compound & symmetry & system & measured & method & remark & volume [Å³ per atom] \\
\hline
rhombohedral Ru$_2$Pt$_3$ & R-3m, no. 166 & - & - & DFT-HSE06 & - & 14.4 \\
orthorhombic B$_4$PAs$_2$Sb & Pmm2, no. 25 & - & - & PET-MAD-S 1.6 (machine-learned potential) & - & 14.2 \\
Mo3WN2 & Pmm2 & +2% uniaxial strain along [001] & - & DFT-PBEsol & - & 11.9 \\
rhombohedral vanadium ditelluride (VTe$_2$) & R3m, no. 160 & - & VTe2 (C2/m): volume = 24.47 Å³/atom (diffraction) & r2SCAN+D3(BJ)-ATM & - & 26.2 \\
trigonal ordered ZnSe$_{0.5}$Te$_{0.5}$ & P3m1, no. 156 & external pressure of 0.5 GPa & - & Stillinger-Weber (force field) & - & 25.4 \\
SnO2 & Pbca & +1% biaxial strain in the (001) plane & unstrained SnO2 (P42/mnm): volume = 11.91 Å³/atom (diffraction) & CAM-B3LYP & - & 11.4 \\
trigonal Nb$_2$CuCS$_2$ & P3m1, no. 156 & external pressure of 10 GPa & - & DFT-PBEsol & - & 13.5 \\
rhombohedral lithium gallate (LiGaO$_2$) & R-3m, no. 166 & - & LiGaO2 (Pna21): volume = 10.75 Å³/atom (diffraction) & DFT-r2SCAN & - & 10.8 \\
tetragonal MoNiCu & I4mm, no. 107 & - & - & DFT-PBEsol & - & 12.3 \\
monoclinic ordered Zr$_{0.5}$Ti$_{0.5}$N & C2/m, no. 12 & - & - & HISS & - & 10.5 \\
monoclinic TaNS & C2/m, no. 12 & - & - & DFT-PBEsol & doubtful: it relaxed to a cell whose proportions differ from the given one's by over 8% & 18.7 \\
tetragonal BaWS$_4$ & I4$_1$/a, no. 88 & - & - & SevenNet-0+D3(BJ) (machine-learned potential) & - & 27.5 \\
quaternary Heusler MnCoNiSn & - & -0.5% biaxial strain parallel to (001) & - & DFT-HSE06 & - & 14.0 \\
orthorhombic Li$_4$CuNF$_2$ & Immm, no. 71 & - & - & DFT-PBEsol & - & 11.7 \\
hexagonal iron germanide & P6/mmm, no. 191 & uniaxial strain ε = -3.6% along [1-100] & unstrained FeGe (P213): volume = 12.89 Å³/atom (diffraction) & HSEsol & - & 14.6 \\
monoclinic AgAu$_5$In & Cm, no. 8 & - & - & PET-OMAD-S (machine-learned potential) & - & 17.4 \\